Computed values

compound; space group; theory; result; lab value
tetragonal LiInO2 (lithium indium oxide); P4_12_12, No. 92; DFT (PBEsol); "unit-cell edge length a 5.705 Å; unit-cell edge length c 6.620 Å; crystallographic density Dx 4.739 g cm⁻³; average nearest-neighbor distance 1.968 Å"; -
cubic Sc3BPb; Pm-3m, No. 221; BLYP; average volume per atom 21 Å³/atom; volume 19.75 Å³/atom (diffraction)
hexagonal La2Mn2I (lanthanum manganese iodide); P-6m2, No. 187; PET-OMat-S (machine-learned potential); formation energy -0.5 eV/atom; -
monoclinic NbTiGe2Si2; C2, No. 5; DFT (PBEsol); average volume per atom 15 Å³/atom; -